| formula | symmetry | case | method | remark | result | measured |
|---|---|---|---|---|---|---|
| monoclinic HfO₂ | P2₁/c | fluorine replacing oxygen adjacent to yttrium replacing hafnium | HSE | - | transition level above valence band (+1/0) 0.23 eV; transition level below conduction band (+1/0) 5.45 eV; transition level above valence band (0/-1) 5.64 eV; transition level below conduction band (0/-1) 0.05 eV | - |
| Li₂SnF₆(110) surface | P4₂/mnm | outermost layer F (out of 3 F), subsurface 2 F (out of 3 F) and Li₄Sn₂F₆ | r²SCAN | - | surface energy 0.36 J/m² | - |
| MgTa2O6 | Pbcn | Li on Mg's site | r²SCAN with HSE06 band edges | further charges may be stable | zero phonon line (electron capture at charge 0) 4.87 eV; relaxation energy (electron capture at charge 0) 1.25 eV; mean phonon energy (electron capture at charge 0) 70 meV; lower bound on the Huang Rhys factor (electron capture at charge 0) 18.0; classical barrier to nonradiative capture (electron capture at charge 0) 2.62 eV; emission peak if radiative (electron capture at charge 0) 3.62 eV | - |
| AgZn₂InTe₄ | I-42m | indium vacancy | HSE | further charges may be stable | transition level above valence band (-2/-3) 1.08 eV; transition level below conduction band (-2/-3) 0.45 eV | - |
| monoclinic ZrO2 | P21/c | Cl on O's site next to Y on Zr's site | HSE | shallow levels aren't counted | highest stable charge 4 e; lowest stable charge -1 e | - |
| orthorhombic GeS(100) surface | Pnma | outermost layer Ge, subsurface S, from the bulk band edges | HSE | - | ionization energy 5.11 eV | GeS (orthorhombic layered, Pnma): ionisation energy 5.74 eV (XPS) |
| 3R-AgNiO2 | R-3m | - | r²SCAN | - | site moments (Ag) -0.03 μB; site moments (Ni) 0.98 μB | AgNiO2 (2H hexagonal, charge-ordered sqrt3 x sqrt3 cell, P6322): ordered moment 1.522 μB (for Ni, 4 K, neutron powder diffraction) |
| SrS₃ | P-42₁m | neutral strontium vacancy, under strontium-rich conditions | r²SCAN | - | formation energy 6.49 eV | - |
| B2 MgAu(111) surface | - | outermost layer Au, subsurface Mg and, on the other side, outermost layer Mg, subsurface Au | r²SCAN | - | mean surface energy 1.09 J/m²; mean tensile surface stress averaged over directions 0.9 N/m | - |
| Cd₂SeS | P-4m2 | sulfur self-interstitial | r²SCAN+rVV10 with HSE06 band edges | - | unpaired electrons (charge +1) 1; unpaired electrons (charge 0) 0.00 | - |
| RbPbIO₆(10-10) surface | P6₃22 | outermost layer Pb (out of PbI), subsurface 2 O, 2 O, I (out of PbI) and 2 O, from the bulk band edges | HSE | - | electron affinity 4.01 eV | - |
| RbGdTe4 | P4/nbm | (101) surface, ending in Te over Te, from the bulk band edges | HSE | - | ionization energy 4.30 eV | - |